Computed values

Calculations on the rhombohedral VSnO2 (11-20) surface (R-3m) (thickness t = 7.6 Å) with HSE06 yield a net moment of 0.4 μB per atom.
With optB88-vdW, we obtain for a (001)-cut slab of TaPt2 (~8 Å thick ({11-20} of the parent hexagonal lattice), outermost Ta replaced by Al) a work function of 4.8 eV.
With HSE06, we obtain for the monoclinic RuInO4 (001) surface (P2/c) (thickness t = 5.2 Å) (remark: not the ground state) a net moment of 0.2 μB per atom.
With HSE06, we obtain for Cu2ZnGeTe4 (I-4) a theoretical gap between filled and empty levels of 0.540 eV.
With PBEsol, we obtain for trigonal NaLiTeF6 (P312) a theoretical band gap of 3.6 eV.
Calculations on a copper-on-nickel substitution (11-fold site) in hexagonal CaNi6As4 (P-6m2) (1 out of 18) with PET-OMat-S (machine-learned potential) yield a substitution energy of 0.6 eV.
With PBEsol, we obtain for orthorhombic Cs2LiAgBrCl3 (Pmm2) a shear modulus (Hill average) of 6.18 GPa, a Young's modulus (Hill average) of 16.80 GPa, a highest zone-centre vibration of the computed cell of 384.7 cm⁻¹, a median energy of the optical transitions of 8.710 eV, a Poisson's ratio (Hill average) of 0.358 and a longitudinal speed of sound in a polycrystal of 2.680 km/s.
Calculations on the (10-10) surface of La6IrSn2 (P-62m) (22.0 Å film) with PET-OMat-S (machine-learned potential) yield a surface energy of 0.6 J/m².
With HISS, we obtain for the tetragonal ordered Mg0.2Cd0.8Se (100) surface (I-4) (thickness t = 9.6 Å) a theoretical smallest direct gap of 2.036 eV.
With HSE06, we obtain for Se substituting for Zn in ZnWO4 (P2/c) (1 in 4) a theoretical widest gap near the Fermi level of 2.315 eV and a theoretical gap between filled and empty levels of 2.315 eV.
With SG4, we obtain for the (001) surface of In2BiTe (Cmcm) (12.4 Å film) a theoretical band gap of 0.0 eV.
With r2SCAN, we obtain for the cubic ZrIrCoZn (110) surface (F-43m) (thickness t = 10.8 Å) a mean distance to the nearest neighbour of 2.585 Å, a distance between the film's outermost nuclei of 9.036 Å and a shortest distance between two atoms of 2.466 Å.
With LDA, we obtain for anatase HfO2 (I41/amd) a theoretical smallest direct gap of 4.533 eV. In experiments on HfO2 (monoclinic, P21/c), the smallest direct gap is 5.61 eV (powder, 300 K, diffuse reflectance).
With HSE06, we obtain for FeGe2 (I4/mcm) a density of states within about 0.4 eV of the Fermi level of 0.216 states/eV per atom, a spin polarisation near the Fermi level of 25.53 % and a largest spin moment on one atom of 2.418 μB. Measurements on it find an ordered moment of 1.2 μB (tetragonal Al2Cu type, for Fe).
Calculations on the tetragonal MgSc5Pt4 (110) surface (P4/mmm) (thickness t = 9.4 Å) with r2SCAN+SOC yield a theoretical band gap of 0.0 eV.
Calculations on monoclinic LaYBiSc3O9 (Cm) with GW (G0W0@r2SCAN) yield a theoretical band gap of 4.5 eV.
Calculations on a neutral titanium vacancy in orthorhombic TiMo3 (Cmmm) (36 atoms/cell) with HISS yield a density of states within about 0.4 eV of the Fermi level of 0.532 states/eV per atom.
With MS-PBEl, we obtain for WC-type ZrSe (P-6m2) a density of states within about 0.2 eV of the Fermi level of 0.104 states/eV per atom.
Calculations on a sheet of NiO2 (R-3m) (4 layers) with TASK yield an electron affinity of 7.0 eV.
With HSE12, we obtain for the (100) surface of KSmPdO3 (C2/m) (6.3 Å film) an ionization potential of 4.4 eV.
With PBEsol, we obtain for RhPd2Cu9 (P4/mmm) a density of states within about 0.4 eV of the Fermi level of 0.603 states/eV per atom.
Calculations on a sulfur-on-bromine substitution (next to 2 Bi) in trigonal caesium bismuth bromide (1 out of 18) with HSE06 yield a theoretical widest gap near the Fermi level of 2.301 eV, a theoretical gap between filled and empty levels of 0.624 eV, a net spin moment of the cell of 1 μB and a largest spin moment on one atom of 0.241 μB. As measured, undoped Cs3Bi2Br9 (layered vacancy-ordered triple perovskite, P-3m1) has an optical gap of 2.58 eV (powder, 300 K, diffuse reflectance).
Calculations on tetragonal ZrNbSb (I4/mmm) with PET-OMAD-S (machine-learned potential) yield a lowest optical phonon at the zone centre (negative if imaginary) of 81.78 cm⁻¹.
With r2SCAN, we obtain for a sodium-on-aluminum substitution in tetragonal Pt2CuAl (P4/mmm) (1 out of 8) a substitution energy of 2.3 eV.